TiTa5Ir2 in P-4m2
functional: r2SCAN meta-GGA
remark: metallic, and in good metals electrons carry most of the heat
electronic thermal conductivity by Wiedemann Franz at 300 K: 30 W/(m K)
bulk over shear modulus: 1.98
longitudinal sound speed: 4.99 km/s
transverse sound speed: 2.75 km/s
mean sound speed: 3.06 km/s
Debye temperature: 356 K
minimum lattice thermal conductivity: 0.89 W/(m K)

Y₂PTe in R3̄m
functional: r²SCAN+rVV10
remark: metallic, and in good metals electrons carry most of the heat
electronic thermal conductivity by Wiedemann Franz at 300 K (r2SCAN): 29 W/(m K)
bulk over shear modulus: 1.53
longitudinal sound speed: 5.21 km/s
transverse sound speed: 3.08 km/s
mean sound speed: 3.41 km/s
Debye temperature: 344 K
minimum lattice thermal conductivity: 0.73 W/(m K)

Nb₃MoCo₂ in Fmm2
functional: r2SCAN meta-GGA
remark: metallic, and in good metals electrons carry most of the heat
electronic thermal conductivity by Wiedemann Franz at 300 K: 14 W/(m K)
bulk over shear modulus: 2.84
longitudinal sound speed: 6.04 km/s
transverse sound speed: 2.96 km/s
mean sound speed: 3.32 km/s
Debye temperature: 401 K
minimum lattice thermal conductivity: 1.1 W/(m K)

YRuCu in Imma
functional: r2SCAN meta-GGA
remark: metallic, and in good metals electrons carry most of the heat
electronic thermal conductivity by Wiedemann Franz at 300 K: 29 W/(m K)
bulk over shear modulus: 2.90
longitudinal sound speed: 4.92 km/s
transverse sound speed: 2.39 km/s
mean sound speed: 2.69 km/s
Debye temperature: 312 K
minimum lattice thermal conductivity: 0.82 W/(m K)

NiGaAs in F-43m
functional: r2SCAN meta-GGA
remark: metallic, and in good metals electrons carry most of the heat
electronic thermal conductivity by Wiedemann Franz at 300 K: 43 W/(m K)
bulk over shear modulus: 3.46
longitudinal sound speed: 4.78 km/s
transverse sound speed: 2.18 km/s
mean sound speed: 2.46 km/s
Debye temperature: 295 K
minimum lattice thermal conductivity: 0.83 W/(m K)

TiTaNb in P3m1
functional: r2SCAN meta-GGA
remark: metallic, and in good metals electrons carry most of the heat
electronic thermal conductivity by Wiedemann Franz at 300 K (PBEsol): 15 W/(m K)
bulk over shear modulus: 3.05
longitudinal sound speed: 4.68 km/s
transverse sound speed: 2.24 km/s
mean sound speed: 2.51 km/s
Debye temperature: 287 K
minimum lattice thermal conductivity: 0.75 W/(m K)
lab value: TiTaNb (alloy, Im-3m): Debye temperature = 222 K (calorimetric, T³ term of normal-state heat capacity)

BaMgAuGa₂ in Imm2
functional: r2SCAN meta-GGA
remark: metallic, and in good metals electrons carry most of the heat
electronic thermal conductivity by Wiedemann Franz at 300 K: 24 W/(m K)
bulk over shear modulus: 1.93
longitudinal sound speed: 3.63 km/s
transverse sound speed: 2.01 km/s
mean sound speed: 2.24 km/s
Debye temperature: 232 K
minimum lattice thermal conductivity: 0.52 W/(m K)

AuSn in P2₁/m
functional: r2SCAN meta-GGA
remark: metallic, and in good metals electrons carry most of the heat
electronic thermal conductivity by Wiedemann Franz at 300 K: 56 W/(m K)
bulk over shear modulus: 4.07
longitudinal sound speed: 2.99 km/s
transverse sound speed: 1.29 km/s
mean sound speed: 1.45 km/s
Debye temperature: 154 K
minimum lattice thermal conductivity: 0.39 W/(m K)

Ca₂GaSi in Amm2
functional: r2SCAN meta-GGA
remark: metallic, and in good metals electrons carry most of the heat
electronic thermal conductivity by Wiedemann Franz at 300 K: 20 W/(m K)
bulk over shear modulus: 1.26
longitudinal sound speed: 5.85 km/s
transverse sound speed: 3.63 km/s
mean sound speed: 4.00 km/s
Debye temperature: 408 K
minimum lattice thermal conductivity: 0.85 W/(m K)

LaMg₂Cu₉ in P6₃/mmc
functional: r2SCAN meta-GGA
remark: metallic, and in good metals electrons carry most of the heat
electronic thermal conductivity by Wiedemann Franz at 300 K: 31 W/(m K)
bulk over shear modulus: 2.39
longitudinal sound speed: 4.81 km/s
transverse sound speed: 2.49 km/s
mean sound speed: 2.79 km/s
Debye temperature: 339 K
minimum lattice thermal conductivity: 0.91 W/(m K)

Y₂Ir₂Cu in Immm
functional: r2SCAN meta-GGA
remark: metallic, and in good metals electrons carry most of the heat
electronic thermal conductivity by Wiedemann Franz at 300 K: 21 W/(m K)
bulk over shear modulus: 3.18
longitudinal sound speed: 4.18 km/s
transverse sound speed: 1.97 km/s
mean sound speed: 2.22 km/s
Debye temperature: 245 K
minimum lattice thermal conductivity: 0.62 W/(m K)

beta-MoB in Cmcm
functional: r2SCAN meta-GGA
remark: metallic, and in good metals electrons carry most of the heat
electronic thermal conductivity by Wiedemann Franz at 300 K: 58 W/(m K)
bulk over shear modulus: 1.56
longitudinal sound speed: 8.35 km/s
transverse sound speed: 4.91 km/s
mean sound speed: 5.44 km/s
Debye temperature: 744 K
minimum lattice thermal conductivity: 2.1 W/(m K)
lab value: MoB (phase not stated): Debye temperature = 553 K (calorimetric, low-temperature specific heat)

Zr₄RhGe in I422
functional: r2SCAN meta-GGA
remark: metallic, and in good metals electrons carry most of the heat
electronic thermal conductivity by Wiedemann Franz at 300 K: 7.2 W/(m K)
bulk over shear modulus: 3.63
longitudinal sound speed: 4.85 km/s
transverse sound speed: 2.18 km/s
mean sound speed: 2.46 km/s
Debye temperature: 270 K
minimum lattice thermal conductivity: 0.70 W/(m K)

L21 HoAu₂In
functional: r2SCAN meta-GGA
remark: metallic, and in good metals electrons carry most of the heat
electronic thermal conductivity by Wiedemann Franz at 300 K: 38 W/(m K)
bulk over shear modulus: 4.34
longitudinal sound speed: 3.19 km/s
transverse sound speed: 1.34 km/s
mean sound speed: 1.52 km/s
Debye temperature: 164 K
minimum lattice thermal conductivity: 0.43 W/(m K)

ThRhSn in P6̄2m
functional: r2SCAN meta-GGA
remark: metallic, and in good metals electrons carry most of the heat
electronic thermal conductivity by Wiedemann Franz at 300 K: 16 W/(m K)
bulk over shear modulus: 2.44
longitudinal sound speed: 4.23 km/s
transverse sound speed: 2.18 km/s
mean sound speed: 2.44 km/s
Debye temperature: 257 K
minimum lattice thermal conductivity: 0.60 W/(m K)

W13Mo3 in Amm2
functional: r2SCAN meta-GGA
remark: metallic, and in good metals electrons carry most of the heat
electronic thermal conductivity by Wiedemann Franz at 300 K: 110 W/(m K)
bulk over shear modulus: 2.00
longitudinal sound speed: 5.44 km/s
transverse sound speed: 2.98 km/s
mean sound speed: 3.32 km/s
Debye temperature: 394 K
minimum lattice thermal conductivity: 1.0 W/(m K)

HfTaNbIr in F-43m
functional: r2SCAN meta-GGA
remark: metallic, and in good metals electrons carry most of the heat
electronic thermal conductivity by Wiedemann Franz at 300 K: 31 W/(m K)
bulk over shear modulus: 2.67
longitudinal sound speed: 4.54 km/s
transverse sound speed: 2.27 km/s
mean sound speed: 2.55 km/s
Debye temperature: 294 K
minimum lattice thermal conductivity: 0.76 W/(m K)

Y5S7 in C2/m
functional: r2SCAN meta-GGA
remark: metallic, and in good metals electrons carry most of the heat
electronic thermal conductivity by Wiedemann Franz at 300 K: 9.5 W/(m K)
bulk over shear modulus: 2.00
longitudinal sound speed: 5.81 km/s
transverse sound speed: 3.18 km/s
mean sound speed: 3.55 km/s
Debye temperature: 372 K
minimum lattice thermal conductivity: 0.84 W/(m K)

Ti₂InC MAX phase
functional: r2SCAN meta-GGA
remark: metallic, and in good metals electrons carry most of the heat
electronic thermal conductivity by Wiedemann Franz at 300 K: 62 W/(m K)
bulk over shear modulus: 1.30
longitudinal sound speed: 6.74 km/s
transverse sound speed: 4.15 km/s
mean sound speed: 4.58 km/s
Debye temperature: 553 K
minimum lattice thermal conductivity: 1.4 W/(m K)

GdPt₃ in Pm3̄m
functional: r2SCAN meta-GGA
remark: metallic, and in good metals electrons carry most of the heat
electronic thermal conductivity by Wiedemann Franz at 300 K (PBEsol): 52 W/(m K)
bulk over shear modulus: 2.55
longitudinal sound speed: 3.96 km/s
transverse sound speed: 2.01 km/s
mean sound speed: 2.25 km/s
Debye temperature: 258 K
minimum lattice thermal conductivity: 0.66 W/(m K)

Re₂Al in I4/mmm
functional: r2SCAN meta-GGA
remark: metallic, and in good metals electrons carry most of the heat
electronic thermal conductivity by Wiedemann Franz at 300 K: 49 W/(m K)
bulk over shear modulus: 1.79
longitudinal sound speed: 5.56 km/s
transverse sound speed: 3.15 km/s
mean sound speed: 3.50 km/s
Debye temperature: 430 K
minimum lattice thermal conductivity: 1.1 W/(m K)

Hf₆ON₂ in P3̄1m
functional: r2SCAN meta-GGA
remark: metallic, and in good metals electrons carry most of the heat
electronic thermal conductivity by Wiedemann Franz at 300 K: 17 W/(m K)
bulk over shear modulus: 1.71
longitudinal sound speed: 5.00 km/s
transverse sound speed: 2.86 km/s
mean sound speed: 3.18 km/s
Debye temperature: 382 K
minimum lattice thermal conductivity: 0.97 W/(m K)

CaCuAuSi₂ in I4̄m2
functional: r2SCAN meta-GGA
remark: metallic, and in good metals electrons carry most of the heat
electronic thermal conductivity by Wiedemann Franz at 300 K: 70 W/(m K)
bulk over shear modulus: 2.01
longitudinal sound speed: 5.03 km/s
transverse sound speed: 2.75 km/s
mean sound speed: 3.07 km/s
Debye temperature: 352 K
minimum lattice thermal conductivity: 0.87 W/(m K)

Rh₅InAl₄ in P4/mmm
functional: r2SCAN meta-GGA
remark: metallic, and in good metals electrons carry most of the heat
electronic thermal conductivity by Wiedemann Franz at 300 K: 110 W/(m K)
bulk over shear modulus: 1.96
longitudinal sound speed: 6.20 km/s
transverse sound speed: 3.42 km/s
mean sound speed: 3.81 km/s
Debye temperature: 472 K
minimum lattice thermal conductivity: 1.3 W/(m K)